Calculated properties

crystal	symmetry	system	theory	remark	result	measured
tetragonal Ba2ScO3Cl	P4/nmm, #129	-	sX-LDA	-	calculated smallest direct gap 5.001 eV	-
rhombohedral Sb2S2Se	R-3m, #166	-2.25% (0001) biaxial strain, out-of-plane dimension fixed	rVV10	doubtful	energy relative to the unstrained cell 10.27 meV/atom	-
orthorhombic SiTe2	Ibam, #72	under 6 GPa pressure	optB86b-vdW	-	volume 25.9 Å³/atom	-
tetragonal In2GaAlN4	I-4, #82	-	DFT (PBEsol)	-	mean electron effective mass 0.12 m_e	-
monoclinic Bi2O3	-	under 15 GPa pressure	DFT (PBEsol)	without LO-TO splitting	highest zone-center phonon frequency 563 cm-1	-
thortveitite-type Y2Si2O7	-	-	r²SCAN+D3(BJ)	-	static dielectric constant 8.6	-
monoclinic PtCu2	C2/m, #12	-	r²SCAN+rVV10	-	density of states within about 0.2 eV of the Fermi level 0.446 states/eV per atom	-
rock-salt TaC	Fm-3m	+3% uniaxial strain along [111]	DFT-LDA	doubtful	energy relative to the unstrained cell 13.22 meV/atom	-
Be4SO3	Amm2	+2% biaxial strain in the (001) plane, other dimensions held	HSE06 hybrid DFT	-	calculated smallest direct gap 4.212 eV	-
Ba4CaTe5	R-3m	-	PET-OMat-S (machine-learned potential)	-	formation energy -1.75 eV/atom	-
monoclinic Ca2Zr3O8	C2/m, #12	-	PBE0	-	elastic Debye temperature 479.6 K	-
tetragonal YAsV2O8	I-4m2, #119	-	r2SCAN meta-GGA	-	calculated band gap 2.89 eV	-
Pb2Sn2Se2STe	Cm	+1% biaxial strain in the (001) plane	HSE06 hybrid DFT	-	volume 29.3 Å³/atom	-
monoclinic Cu2HgSnSe3Te	Cm, #8	-	r²SCAN+D3(BJ)-ATM	-	formation energy -0.28 eV/atom	-
orthorhombic VMo	Cmmm, #65	-	HSE06 hybrid DFT	-	density of states within about 0.2 eV of the Fermi level 0.728 states/eV per atom; mean Fermi velocity 6.079 10⁵ m/s	-
cubic Ir2CuAl	Fm-3m, #225	-	HSE06 hybrid DFT	-	lowest optical phonon at the zone centre (negative if imaginary) 139.0 cm⁻¹	-
trigonal HgCd5Se2Te4	P3m1, #156	-	PET-OMat-S (machine-learned potential)	-	elastic constant C44 12.14 GPa; Poisson's ratio (Hill average) 0.333; longitudinal speed of sound in a polycrystal 3.076 km/s; transverse speed of sound in a polycrystal 1.540 km/s; elastic Debye temperature 158.4 K	-
tetragonal IrPdGe4	P4/mmm, #123	same cell size and shape as IrNiGe4	HSE06 hybrid DFT	-	lowest optical phonon at the zone centre (negative if imaginary) 93.59 cm⁻¹	-
PbO2	C2/m	-	DFT (PBEsol)	-	formation energy -0.85 eV/atom	PbO2 (P42/mnm): formation enthalpy -276.65 kJ/mol (298 K)
hexagonal Li2CuAs	P6_3/mmc, #194	-	vdW-DF3-opt1	-	calculated band gap 0.00 eV	-
orthorhombic P4Se3	Pnma, #62	same cell size and shape as As4Se3	r²SCAN+D3(BJ)	-	lowest optical phonon at the zone centre (negative if imaginary) 22.39 cm⁻¹	-
FeCo2AlC	P4/mmm	-	DFT (PBEsol)	-	net magnetic moment 0.19 μB/atom	-
rhombohedral Hf2GaAl3	R-3m, #166	-	DFT (PBEsol)	without LO-TO splitting	highest zone-center phonon frequency 481 cm-1	-
2H-TaS2	-	-3% biaxial strain parallel to (0001)	r²SCAN+D3(BJ)	-	lattice constant a 3.220 Å; lattice constant c 12.19 Å; density 7.438 g/cm³; mean distance to the nearest neighbour 2.442 Å; shortest distance from Ta to its first shell of neighbours 2.442 Å; longest distance from Ta to its first shell of neighbours 2.442 Å	unstrained TaS2 (2H, P63/mmc): a = 3.31, c = 12.07 Å; unstrained TaS2 (hexagonal, P63/mmc): density 6.86 g/cm³
tetragonal Na2HfBrI5	I4mm, #107	-	DFT (PBEsol)	doubtful	hole mass (harmonic mean over directions) 0.900 m_e	-
rhombohedral Be3CdSeTe3	R3m, #160	-	TM	-	mean electron effective mass 0.37 m_e	-
rhombohedral CeNiO3	R-3c, #167	-	DFT (PBEsol)	-	largest spin moment on one atom 0.219 μB	-
hexagonal Nb2Se3Te	P-6m2, #187	-	r²SCAN+D3(BJ)	-	density of states within about 0.4 eV of the Fermi level 0.772 states/eV per atom; shear modulus (Hill average) 17.27 GPa; Young's modulus (Hill average) 45.30 GPa; elastic constant C11 106.1 GPa; elastic constant C12 42.58 GPa; elastic constant C13 16.51 GPa	-
cubic TiIr6Rh	Fm-3m, #225	-	HISS	-	calculated band gap 0.00 eV	-
scheelite-type SrMoO4	-	-	r2SCAN meta-GGA	without LO-TO splitting	highest zone-center phonon frequency 902 cm-1	highest zone-centre phonon 887 cm⁻¹ (powder, Raman)
orthorhombic MgZn	Cmmm, #65	-	DFT (PBEsol)	-	electron-phonon coupling constant λ 0.483; electrons' mean free path at 300 K 12.25 nm	-
orthorhombic Al2PAsO8	Cmmm, #65	-	RPA@r²SCAN	-	formation energy -2.43 eV/atom	-